K2NiF4-type Ca2GeO4 [I4/mmm]
functional: r²SCAN
remark: without LO-TO splitting
highest zone-center phonon frequency: 728 cm-1

monoclinic Li<sub>2</sub>ZrS<sub>3</sub> [C2/c, no. 15]
functional: r²SCAN
remark: without LO-TO splitting
highest zone-center phonon frequency: 373 cm-1

cubic Zr<sub>3</sub>Bi [Pm-3n, no. 223]
functional: GGA-PBEsol
phonon-limited resistivity at 300 K: 109.2 μΩ cm

rhombohedral Fe<sub>3</sub>GaC [R-3m, no. 166]
functional: r²SCAN
formation energy: 0.03 eV/atom

monoclinic CsAlS<sub>2</sub> [C2/c, no. 15]
functional: r²SCAN
highest vibration at Γ, without the longitudinal shift: 526 cm⁻¹
strongest Raman line between 120 and 400 cm⁻¹: 367 cm⁻¹
scattering efficiency of the strongest Raman line between 120 and 400 cm⁻¹: 182.2 10⁻⁹ per cm and steradian
scattering efficiency of all the Raman lines between 120 and 400 cm⁻¹, longitudinal ones aside: 358.6 10⁻⁹ per cm and steradian
share of the strongest Raman line between 120 and 400 cm⁻¹ in the spectrum's area: 43 %

CsSi4(SeH)3Se7 [P1]
functional: r2SCAN+rVV10
density: 3.36 g/cm³
energy above competing phases: 12 meV/atom
cohesive energy: 3.50 eV/atom

BeB2S4 [Pc]
functional: r²SCAN
electronic permittivity: 5.98
lowest optical vibration at Γ: 167 cm⁻¹
highest vibration at Γ, with the longitudinal shift: 764 cm⁻¹
mean frequency of the polar vibrations: 577 cm⁻¹

rhombohedral sodium yttrium sulfide [R-3m, no. 166]
functional: r²SCAN
mean electron effective mass: 0.58 m_e

Cs2LiAlF6 [Fm-3m]
functional: r²SCAN
density: 4.50 g/cm³
energy above competing phases: 77 meV/atom
cohesive energy: 4.56 eV/atom

UV2O8 [Pban]
functional: r²SCAN
electronic permittivity: 6.46

orthorhombic tin monosulfide [Pmn2<sub>1</sub>, no. 31]
functional: HSE06+D3
theoretical band gap: 1.08 eV
measured: SnS (Pnma): band gap 1.01 eV (powder, diffuse reflectance spectroscopy)

triclinic Tl<sub>4</sub>TiS<sub>4</sub> [P-1, no. 2]
functional: HSE
theoretical least direct gap: 2.82 eV
theoretical band gap with spin-orbit coupling: 2.56 eV

monoclinic trivanadium tetrasulfide [C2/m, no. 12]
functional: r²SCAN
density: 4.01 g/cm³
energy above competing phases: -38 meV/atom
cohesive energy: 4.99 eV/atom
states at Fermi level: 0.07 per eV per atom

trigonal ThCu<sub>2</sub>P<sub>2</sub> [P-3m1, no. 164]
functional: r2SCAN+rVV10
density: 7.82 g/cm³
energy above competing phases: 37 meV/atom
cohesive energy: 5.21 eV/atom

SrMg2As2 [P-3m1]
functional: r2SCAN, of the electrons alone, at long wavelengths
birefringence: 0.026
refractive index: 2.728

rock-salt SrTe [Fm-3m]
functional: r²SCAN
remark: without LO-TO splitting
highest zone-center phonon frequency: 117 cm-1

orthorhombic cadmium hydroxyfluoride [Pmn2<sub>1</sub>, no. 31]
functional: r²SCAN
remark: without LO-TO splitting
highest zone-center phonon frequency: 3529 cm-1

tetragonal LuCdIn<sub>2</sub> [P4/mmm, no. 123]
functional: r²SCAN
volume: 23.0 Å³/atom

BaNb6S8 [P-3]
functional: r2SCAN+rVV10
highest plasma frequency of any direction: 4.44 eV
difference between the highest and the lowest plasma frequency: 3.86 eV

tetragonal CaHg<sub>2</sub>F<sub>4</sub> [I4/mmm, no. 139]
functional: HSE06, on the structure from r2SCAN
electronic permittivity in HSE06: 3.16

cubic AgSc<sub>3</sub>S<sub>4</sub> [Pm-3m, no. 221]
functional: GGA-PBEsol
density: 4.36 g/cm³
states at Fermi level: 0.28 per eV per atom

LiPtH [P-6m2]
functional: r²SCAN
formation energy: -0.36 eV/atom

rhombohedral LiIr<sub>2</sub>Zn<sub>2</sub> [R-3m, no. 166]
functional: r2SCAN+rVV10, for the best-conducting or the mean polarisation
remark: above a zero of ε1 at 1.78 eV that is too damped to count
energy of the lowest plasmon for the best-conducting or the mean polarisation: 12.14 eV

rhombohedral PtTe [R3m, no. 160]
functional: r2SCAN+rVV10
density: 12.03 g/cm³
energy above competing phases: 90 meV/atom
cohesive energy: 4.59 eV/atom
states at Fermi level: 0.42 per eV per atom

rhombohedral Li<sub>3</sub>SnSb<sub>3</sub>Te<sub>7</sub> [R3, no. 146]
functional: r2SCAN+rVV10
volume: 28.8 Å³/atom

monoclinic Li<sub>5</sub>BiO<sub>5</sub> [C2/m, no. 12]
functional: r²SCAN
density: 4.65 g/cm³
energy above competing phases: 0 meV/atom
cohesive energy: 3.99 eV/atom

LiCu5I6 [P3m1]
functional: r2SCAN+D4
density-of-states mass of the electrons: 0.26 mₑ
electrons' least distance to the next band, among the states near their edge: 0.50 eV
electron mass in the lightest direction: 0.24 mₑ
electron mass in the heaviest direction: 0.28 mₑ
electrons' distance to the next band at their edge: 0.81 eV
density-of-states mass of the holes: 4.00 mₑ

Al2TeSe4 [I4/m]
functional: r2SCAN+rVV10
volume: 25.9 Å³/atom

calcite-type indium borate
functional: a calculation of effective masses (r2SCAN on HSE06's structure, without spin-orbit coupling)
hole mass in the lightest direction: 1.37 mₑ
hole mass in the heaviest direction: 4.02 mₑ
holes' distance to the next band at their edge: 0.59 eV
least vertical distance from the electrons' band to the next, near its edge, in r2SCAN: 3.38 eV
holes' least distance to the next band, among the states near their edge: 0.18 eV

ZrBeSi [P-6m2]
functional: phonons alone in r2SCAN, at 300 K
mean free path of electrons at 300 K in r2SCAN: 39.6 nm

rhombohedral Hg<sub>3</sub>BO<sub>3</sub> [R-3, no. 148]
functional: r²SCAN
theoretical Kane energy of the transition across the least direct gap: 1.75 eV

tetragonal CsInTe<sub>2</sub> [I4/mcm, no. 140]
functional: r²SCAN
electronic permittivity: 6.07